Within HSE06, CrTi₃ZrN₅ in I4mm (-2.4% isotropic strain within the (001) plane) is found to have a total magnetic moment per atom of 0.17 μ_B/atom.
MnPdP₂O₇ in C2/c was studied in r2SCAN, where its total magnetic moment per atom equals 0.45 μ_B/atom.
Within PBE, MnIrSi in Pnma is found to have a total magnetic moment per atom of 1.11 μ_B/atom.
Within r2SCAN, Fe₆InO₈ in Fm3̄m is found to have a total magnetic moment per atom of 1.53 μ_B/atom.
Within PBEsol, Fe₂Co₅Cu₃ in P3m1 (at the lattice parameters of Fe₂Co₅Pd₃) is found to have a total magnetic moment per atom of 1.31 μ_B/atom.
VNb₂N₃ in Immm was studied in WC, where its total magnetic moment per atom equals 0.21 μ_B/atom.
In the lab, Fe0.5Ni0.5 (alloy, Fm-3m) shows a saturation moment per atom of 1.69 μB (experimental value quoted from Swartzendruber et al.). NiFe in Pm3̄m was studied in PBE, where its total magnetic moment per atom equals 1.76 μ_B/atom.
Within rVV10, CrBr₂ (chromium dibromide) in P3̄m1 (P = 3 GPa) is found to have a total magnetic moment per atom of 1.33 μ_B/atom.
TaWCo₆ in P4/mmm (at the lattice parameters of TaWRu₆) was studied in r2SCAN, where its total magnetic moment per atom equals 1.22 μ_B/atom.
Within PBEsol, Co₄B₃ in C2/c is found to have a total magnetic moment per atom of 0.13 μ_B/atom.
Within SCAN, Co₂Pd in I4/mcm (at the lattice parameters of Co₂Cu) is found to have a total magnetic moment per atom of 1.39 μ_B/atom.
Within LDA, Bi₂RuFeO₆ in C2/m (P = 4.5 GPa) is found to have a total magnetic moment per atom of 0.42 μ_B/atom.
Within LAK, WVO₄ in P2₁/c is found to have a total magnetic moment per atom of 0.50 μ_B/atom.
In experiments on Ni0.75Pt0.25 (alloy), the saturation moment per atom is 0.44 μB. Within SCAN, PtNi₃ in Cmmm is found to have a total magnetic moment per atom of 0.73 μ_B/atom.
Cu2CoSiS4 in I-42m was studied in LDA, where its total magnetic moment per atom equals 0.00 μ_B/atom.
CoNiAl in I4mm was studied in PBEsol, where its total magnetic moment per atom equals 0.39 μ_B/atom.